Simulation summary

[DFT (PBE)] BiNaSSe (space group I4_1md), under biaxial strain of -1.5% in the (110) plane: calculated minimum vertical band gap = 0.795 eV
[DFT (PBE)] rock-salt RbF (space group Fm-3m): isotropic Poisson ratio (VRH) = 0.281, isotropic aggregate V_P = 3.391 km s⁻¹, transverse elastic wave velocity in the polycrystal = 1.871 km s⁻¹, Debye temperature Θ_D from the average sound velocity = 216.3 K; vs lab value: Poisson's ratio = 0.276 (298.15 K), longitudinal speed of sound = 3.416 km/s (rock salt, 295 K, Hill average of single-crystal constants, ultrasonic pulse), transverse speed of sound = 1.82 km/s (rock salt, polycrystal), Debye temperature = 215.1 K (rock salt, single crystal, 295 K, from elastic constants, Hill average of room-temperature elastic constants, ultrasonic pulse)
[PBE+D3(BJ)] NbScPS2 (space group R3m), under biaxial strain of -1.5% in the (0001) plane: lattice constant a = 3.451 Å, unit cell dimension c = 26.45 Å, density = 4.254 g/cc, average nearest-neighbor distance = 2.474 Å, smallest first-neighbour distance of phosphorus = 2.513 Å, longest P bond length in the first coordination shell = 2.643 Å
[PET-MAD-S 1.6 (machine-learned potential)] BC8 Sn: relative energy (diamond lattice taken as zero) = 87.12 meV/atom
[DFT (PBE)] CuPt-ordered Ga2AsSb (space group R3m), at 4.5 GPa: lattice constant a = 4.138 Å, unit cell dimension c = 20.30 Å, density = 5.564 g/cc, average nearest-neighbor distance = 2.491 Å, smallest first-neighbour distance of gallium = 2.444 Å, longest Ga bond length in the first coordination shell = 2.620 Å
[PET-OMat-S (machine-learned potential)] Al6ZnSiN8 (space group Pm), under biaxial strain of +1.5% in the (010) plane: cell volume per atom = 10.9 Å³ per atom
[SevenNet-l3i5 (machine-learned potential)] MgCo4Ge (space group P-6m2): cell volume per atom = 12.0 Å³ per atom
[CHGNet 0.3.0 (machine-learned potential)] Ga2InAs3 (space group I-4m2), under biaxial strain of -1.6% in the (001) plane: lowest Γ-point phonon frequency excluding acoustic modes (imaginary reported as negative) = 25.09 cm^-1
[DFT-LDA] CdI2-type HfSe2: bulk modulus = 36 GPa
[SevenNet-0 (machine-learned potential)] Lu3InO6 (space group Pm) (remark: without LO-TO splitting): highest phonon wavenumber at q = 0 (without LO–TO splitting) = 614 cm^-1
[PET-OMat-S (machine-learned potential)] Sn2Co2MgS2 (space group C2/m), under biaxial strain of -4.5% in the (001) plane: cell volume per atom = 16.9 Å³ per atom
[DFT (PBEsol)] CrRb3Br6 (space group I4/mmm), at a pressure of 2 GPa: volume change = -9.612 %
[rigid-ion Morse (force field)] rock salt ZnO (space group Fm-3m): cell volume per atom = 9.1 Å³ per atom; vs lab value: ZnO (P63mc): volume = 11.80 Å³/atom (diffraction)
[DFT (PBE)] ordered MgSe0.4Te0.6 (space group C2/m): cell volume per atom = 24.4 Å³ per atom
[DFT-LDA] Ag3Cu3Sn2 (space group Pmm2), +1.5% biaxial strain in the (001) plane: N(E) within ~0.2 eV of E_F = 0.253 states/eV per atom
[r²SCAN+D3(BJ)] Hf2P3I3 (space group Pm): N(E) within ~0.2 eV of E_F = 0.168 states/eV per atom
[DFT-LDA] SbB5P6 (space group Amm2) (remark: doubtful: it includes the strain energy of another functional's geometry): formation energy per atom = 0.45 eV atom⁻¹
[PET-OMat-S (machine-learned potential)] B2 MnNi: cell volume per atom = 12.4 Å³ per atom; vs lab value: volume = 13.23 Å³/atom (diffraction)
[PBE+D3(BJ)] InB7N8 (space group P-6m2) (remark: doubtful): N(E) within ~0.4 eV of E_F = 0.061 states/eV per atom
[DFT (PBEsol)] AlAs, 2D form: ionisation energy = 5.37 eV
[DFT (PBEsol)] GeSSe (space group Pc): density = 4.050 g/cc, average nearest-neighbor distance = 2.285 Å, lattice constant a = 6.160 Å, length of lattice vector b = 8.045 Å, unit cell dimension c = 6.143 Å, angle β between the conventional lattice vectors a and c = 98.30 deg; vs lab value: GeSSe (α): density = 4 g/cm³
[GFN1-xTB (tight binding)] SnPb4Se5 (space group R-3m): cell volume per atom = 25.2 Å³ per atom
[DFT (PBEsol)] AlGa2P3 (space group P3m1), [1-100] axis strained uniaxially by -2.4%: cell volume per atom = 20.0 Å³ per atom
[r2SCAN meta-GGA] zinc blende Si0.5Ge0.5 (remark: doubtful: it includes the strain energy of another functional's geometry): ΔE (vs. Cm phase) = 7.62 meV/atom